{"compound": "Ba₃Cu₂In₂O₅Se₂", "space_group": "I4/mmm, tetragonal", "method": "r2SCAN meta-GGA", "B0 [GPa]": 84}
{"compound": "intermetallic CoCu₂Ga₇", "space_group": "P4/mnc, tetragonal", "system": "(101)-oriented surface, no spin", "method": "r2SCAN meta-GGA", "work function Φ [eV]": 4.2}
{"compound": "lanthanum copper cobalt oxide La₁₂Cu₁₁CoO₃₆", "space_group": "P-1, triclinic", "method": "HSE06 hybrid DFT", "remark": "the magnetic order is undecided", "net magnetization [μB per atom]": 0.0}
{"compound": "Ca3Bi2Al2O3", "space_group": "R32", "method": "r2SCAN meta-GGA", "formation energy per atom [eV/atom]": -2.2}
{"compound": "strontium beryllium manganese oxide Sr₂BeMnO₅", "space_group": "Imma, orthorhombic", "method": "HSE06 hybrid DFT", "computed minimum vertical gap between the valence and conduction bands [eV]": 1.87}
{"compound": "ScSbO₃", "space_group": "R3m, rhombohedral", "method": "r2SCAN meta-GGA", "modulus of rigidity [GPa]": 36, "Young's modulus (Y) [GPa]": 95}
{"compound": "InBO3", "space_group": "R32", "observed": "InBO3 (R-3c): volume 10.36 Å³/atom (296 K, diffraction)", "method": "r2SCAN meta-GGA", "V/N [Å³/atom]": 11}
{"compound": "hafnium zirconium oxide Hf₂ZrO₆", "space_group": "Pca2₁, orthorhombic", "method": "r2SCAN meta-GGA", "formation energy per atom [eV/atom]": -3.8}
{"compound": "aluminum bismuth antimonide Al₄BiSb₃", "space_group": "P-43m, cubic", "system": "(210)-oriented surface", "method": "r²SCAN+rVV10", "surface energy [J/m^2]": 0.9}
{"compound": "CsTlZnB₂O₅", "space_group": "P-1, triclinic", "method": "r2SCAN meta-GGA", "area-weighted mean surface energy from the Wulff construction [J/m^2]": 0.19, "area fraction of the dominant facet family in the Wulff shape [%]": 54, "equilibrium crystal shape (ECS) flatness": 2.28, "particle elongation (Gibbs–Wulff construction)": 1.81, "Wulff crystal sphericity": 0.71, "nanoparticle formation energy (size 5 nm) [eV/atom]": -2.031}
{"compound": "Li5IrPd4In6", "space_group": "F-43m", "method": "r²SCAN+rVV10", "net magnetization [μB per atom]": 0.0}
{"compound": "KNaNi2Rh2AlSi3", "space_group": "P4/nmm", "method": "r²SCAN+rVV10", "net magnetization [μB per atom]": 0.0}
{"compound": "MgRuRhIrGeSi", "space_group": "Pnma, orthorhombic", "method": "r2SCAN meta-GGA", "modulus of rigidity [GPa]": 50, "Young's modulus (Y) [GPa]": 131}
{"compound": "intermetallic Mg₃Cu₃Ga₈", "space_group": "Immm, orthorhombic", "method": "r2SCAN meta-GGA", "crystal density [g/cm3]": 5.98, "decomposition energy ΔEd (compound minus competing phases) [meV atom⁻¹]": 31, "cohesive energy of the solid [eV/atom]": 2.95, "DOS at the Fermi level [per eV per atom]": 0.20}
{"compound": "lead pyrotantalate", "space_group": "C2/c, monoclinic", "method": "r²SCAN+rVV10", "formation energy per atom [eV/atom]": -2.5}
{"compound": "Cs₂Ba₄Sc₂₀Hf₂Ge₆N₁₇", "space_group": "I4/mmm, tetragonal", "method": "r2SCAN meta-GGA", "remark": "the magnetic order is undecided", "site magnetic moment (max.) [μ_B]": 0.06, "net magnetization [T]": 0.01, "magnitude of the spin polarisation P at the Fermi energy [%]": 3}